{"formula": "EuPd2Ga", "sg": "Pnma", "xc": "PBE+U", "enthalpy of formation [eV/atom]": -0.71}
{"formula": "tetragonal LaYAl2O6", "sg": "P4/mmm", "xc": "PBE0@PBE", "calculated lowest direct bandgap [eV]": 5.792}
{"formula": "cubic perovskite SrZrO3", "case": "at 5 GPa, started as Pm-3m", "experiment": "SrZrO3 (Pnma) at ambient pressure: volume 13.79 Å³/atom (diffraction)", "xc": "DFT (PBEsol)", "average volume per atom [Å³ per atom]": 13.7}
{"formula": "MnFe5", "sg": "P2/m", "case": "+1% biaxial strain in the (010) plane, other dimensions held", "xc": "MEAM (force field)", "strain energy per atom [meV/atom]": 2.815, "mean in-plane normal stress in the tension-positive convention [GPa]": 3.731}
{"formula": "tungstenite (WS2)", "sg": "P63/mmc", "case": "-1.5% biaxial strain in the (0001) plane", "experiment": "unstrained WS2 (P63/mmc): volume 17.68 Å³/atom (diffraction)", "xc": "rVV10", "average volume per atom [Å³ per atom]": 18.2}
{"formula": "BaSrIrO4", "sg": "I4mm", "case": "+1.2% biaxial strain in the (001) plane", "xc": "MACE-MPA-0 (machine-learned potential)", "strain energy per atom [meV/atom]": 2.513, "mean in-plane normal stress in the tension-positive convention [GPa]": 2.187}
{"formula": "orthorhombic BaSrTiSnO6", "sg": "Pmm2", "xc": "rigid-ion Morse (force field)", "remark": "doubtful; without LO-TO splitting", "ω_max(Γ) [1/cm]": 751}
{"formula": "tetragonal Sc2CoNiO6", "sg": "P4mm", "xc": "DFT (PBE)", "remark": "doubtful: it includes the strain energy of another functional's geometry", "enthalpy of formation [eV/atom]": -2.00}
{"formula": "rutile HfO2", "experiment": "HfO2 (phase not stated): formation enthalpy -1120 kJ/mol, or -3.87 eV/atom (298 K)", "xc": "DFT-LDA", "enthalpy of formation [eV/atom]": -3.97}
{"formula": "Sr2ZnWO6", "sg": "P21/c", "case": "+1.5% biaxial strain in the (001) plane, other dimensions held", "xc": "DFT (PBE)", "strain energy per atom [meV/atom]": 4.644, "mean in-plane normal stress in the tension-positive convention [GPa]": 3.901}
{"formula": "rhombohedral LiHF2", "sg": "R-3m", "xc": "DFT (PBEsol)", "average volume per atom [Å³ per atom]": 8.4}
{"formula": "Mn2ZrTiO6", "sg": "R3", "xc": "DFT (PBEsol)", "average volume per atom [Å³ per atom]": 11.2}